Task: estimate the DFT-LDA result for PbGeSSe(100) surface in Pmn2_1 (slab thickness = 6.1 Å).
Answer: ionisation energy 4.8 eV

Q: What does HSE06@PBE give for ordered Ga0.5Al0.5P(11-20) surface in R3m (slab thickness = 3.9 Å)?
A: The EA is 3.5 eV.

Q: What does MACE-MPA-0 (machine-learned potential) give for MgInGaSnN4 in Pm?
A: The bulk modulus is 125 GPa.

Task: estimate the PBE+D3(BJ) result for a sheet of HfZrS4 in P2/m (1 layer) (remark: doubtful).
Answer: electron effective mass m* 0.40 m_e

Q: What does optB88-vdW give for neutral interstitial fluorine in elemental silicon (supercell size: 32 atoms)?
A: The calculated widest band gap in the vicinity of the Fermi level is 0.520 eV and the calculated electronic gap between occupied and empty levels is 0.000 eV.
Experiment gives undoped Si (diamond structure, Fd-3m) a band gap of 1.1 eV (0 K).

Task: estimate the PW91 result for Ti4Si3Ge in Cmmm.
Answer: density of states within about 0.4 eV of the Fermi energy 0.594 states/eV per atom

Task: estimate the BLYP result for δ-titanium(II) hydride(110) surface in Fm-3m (slab thickness = 10.8 Å).
Answer: density of states within about 0.2 eV of the Fermi energy 0.553 states/eV per atom

Task: estimate the GGA-PBE result for an isolated sheet of boron nitride.
Answer: lattice parameter a 2.511 Å and thickness between the outermost atoms 0.000 Å

Q: What does HSE give for an isolated sheet of BiSbS2I2 in Pmn2_1 (2 monolayers)?
A: The calculated bandgap energy is 2.3 eV.

Task: estimate the r²SCAN+D3(BJ) result for an isolated sheet of tolbachite (copper dichloride) (2 monolayers).
Answer: largest on-site spin moment 0.551 μ_B

Q: What does r²SCAN give for a neutral W vacancy in WAl5 in P6322 (48-atom cell, W-rich) (remark: doubtful)?
A: The formation energy E_f is 2.9 eV.

Task: estimate the r²SCAN result for ilmenite-type magnesium metasilicate(10-11) surface (slab thickness = 8.0 Å).
Answer: calculated lowest direct band-gap energy E_dir 3.802 eV
Experimentally, bulk MgSiO3 (enstatite, Pbca) has a band gap of 8.8 eV (300 K, normal-incidence specular reflectance).

Q: What does HSE give for a (110) thin film of thorium(IV) silicate (≈13 Å thick, O → S substitution at the outermost O sites)?
A: The calculated lowest direct band-gap energy E_dir is 3.282 eV.

Task: estimate the r²SCAN+D3(BJ)-ATM result for δ-AuSn(10-10) surface (slab thickness = 11.5 Å).
Answer: density of states within about 0.2 eV of the Fermi energy 0.497 states/eV per atom

Task: estimate the GGA-PBEsol result for FeB-type hafnium monosilicide.
Answer: lattice parameter a 6.826 Å, unit-cell parameter b 3.759 Å, lattice parameter c 5.201 Å, volumetric mass density 10.28 g/cm3, ⟨dNN⟩ 2.568 Å and minimum interatomic distance 2.450 Å
As measured, it has a = 6.889, b = 3.772, c = 5.223 Å (diffraction, on the paper's own axes) and a density of 10.27 g/cm³ (FeB type).

Q: What does HSE give for wurtzite indium monoantimonide(11-20) surface in P6_3mc (slab thickness = 4.7 Å)?
A: The ionisation energy is 5.4 eV.
When InSb (F-43m) is measured, the ionisation energy is 4.8 eV (photoemission threshold).

Q: What does HSE give for a neutral vacancy on the antimony sublattice in InAlAsSb in Pmm2 (supercell size: 32 atoms)?
A: The total spin moment per cell is 1 μ_B and the largest on-site spin moment is 0.046 μ_B.

Q: What does GGA-PBE give for LiPt in Pm-3m?
A: The density of states within about 0.4 eV of the Fermi energy is 0.399 states/eV per atom.

Q: What does GLLB-SC give for Be2Zn3S2Te3 in Cm?
A: The calculated bandgap energy is 1.0 eV.

Task: estimate the GGA-PBE result for AlBN2(11-20) surface in R3m (slab thickness = 7.2 Å).
Answer: EA 2.8 eV

Task: estimate the GGA-PBE result for Ti substituting for Zr in Hf3ZrN4 in Pm-3m (1 in 4).
Answer: lattice parameter a 4.532 Å, avg. dopant–NN distance (6 neighbors) 2.220 Å and ΔV_atom/V_atom -1.194 %

Q: What does GGA-PBEsol give for a neutral antimony antisite on the gallium site (site 6 of 7) in Ga7AlP6Sb2 in Pm (32 atoms per supercell, pure elements as reference)?
A: The formation energy E_f is 2.2 eV.

Task: estimate the PET-OMAD-S (machine-learned potential) result for In5GaBAlP8 in Pm.
Answer: mean atomic volume 22 Å³ per atom

Q: What does MACE-MPA-0 (machine-learned potential) give for silicon-site aluminum in HfPtSi in Pnma (1 out of 8)?
A: The ΔE_sub is 0.4 eV.

Task: estimate the GGA-PBEsol result for YSc2InN4 in I4/mmm (remark: doubtful).
Answer: orientationally averaged effective hole mass (harmonic average) 0.431 m_e

Task: estimate the HSE06@PBE result for SrPbF4 in R-3m.
Answer: calculated bandgap energy 5.8 eV

Q: What does r²SCAN+D3(BJ) give for Sb substituting for Se (site 2 of 3) in W2Mo2S5Se3 in P3m1 (16.7% Sb) (remark: doubtful: the moment doesn't fit the electron count, so bands are partly filled on this k-mesh)?
A: The total spin moment per cell is 0.656 μ_B and the largest on-site spin moment is 0.408 μ_B.

Task: estimate the SevenNet-l3i5 (machine-learned potential) result for ordered W0.5Mo0.5Si2 in Cmmm.
Answer: heat of formation -0.4 eV per atom

Task: estimate the PET-MAD-S 1.6 (machine-learned potential) result for the (001) surface of Rh in Fm-3m (15.2 Å film).
Answer: E_surf 2.6 J m-2

Task: estimate the HSE06@PBE result for an isolated sheet of ordered InSe0.5S0.5 in P6_3mc (2 monolayers) (remark: doubtful).
Answer: EA 4.6 eV

Q: What does WC give for layered hexagonal aluminium nitride(10-10) surface in P6_3/mmc (slab thickness = 11.5 Å)?
A: The calculated lowest direct band-gap energy E_dir is 1.764 eV.
Experimentally, AlN (F-43m) has a smallest direct gap of 5.93 eV (film, spectroscopic ellipsometry).

Q: What does SevenNet-0 (machine-learned potential) give for a neutral N vacancy (site 8 of 8) in Ge2SiN4 in Pm (42-atom cell, from the pure elements)?
A: The formation energy E_f is 4.2 eV.